DFT results

L12 YPd3 / r2SCAN meta-GGA / heat of formation: -0.90 eV per atom; vs observed: formation enthalpy = -316 kJ/mol, or -0.8188 eV/atom (direct synthesis calorimetry)
Ta-W-Al compound TaW6Al (space group P4/mmm), neutral tantalum vacancy (V(Ta)), 32-atom simulation cell / r²SCAN+SOC / near-Fermi-level density of states (DOS, window half-width ≈ 0.4 eV): 0.629 states/eV per atom